Lu3CsO5 in Pnma, No. 62 / r2SCANh / calculated smallest direct band-gap energy E_g,dir 4.97 eV / density 8.25 g cm⁻³ / energy above the lowest-energy combination of other phases -4 meV per atom
AgK2I in R-3m, No. 166 / HSE06 / calculated smallest direct band-gap energy E_g,dir 1.97 eV
MgKSb in P4/nmm, No. 129 / PBE / calculated smallest direct band-gap energy E_g,dir 1.27 eV
rock-salt YN in Fm-3m / HSE06 / calculated smallest direct band-gap energy E_g,dir 1.54 eV / density 5.87 g cm⁻³ / energy above the lowest-energy combination of other phases -1806 meV per atom; vs experimental value: smallest direct gap 1.45 eV (powder, optical absorption edge), density 5.89 g/cm³ (X-ray density)
MgRaI4 in I4_1/a, No. 88 / HSEsol / calculated smallest direct band-gap energy E_g,dir 4.31 eV / density 4.90 g cm⁻³ / energy above the lowest-energy combination of other phases 49 meV per atom
TiZnLa2O6 in P2_1/c, No. 14 / r²SCAN / calculated smallest direct band-gap energy E_g,dir 3.41 eV; vs experimental value: band gap 3.9 eV (powder, diffuse reflectance)
HgLuLiTe3 in R3m, No. 160 / HSE06 / calculated smallest direct band-gap energy E_g,dir 1.47 eV
K2Ti2O5 in Fddd / r2SCAN+U / calculated smallest direct band-gap energy E_g,dir 4.03 eV
ZnMgSi2O6 in C2/c, No. 15 / HSE06 / calculated smallest direct band-gap energy E_g,dir 6.21 eV
NaSbSe2 in C2/c / HSE06 / calculated smallest direct band-gap energy E_g,dir 1.14 eV; vs experimental value: NaSbSe2 (Fm-3m): band gap 1.3 eV (298 K, approximate)
ScCrO4H2 in Fdd2, No. 43 / HSE06 / calculated smallest direct band-gap energy E_g,dir 4.71 eV / density 3.97 g cm⁻³
Cs2GeI2Br4 in P4/mmm, No. 123 / HSEsol / calculated smallest direct band-gap energy E_g,dir 0.50 eV / density 4.58 g cm⁻³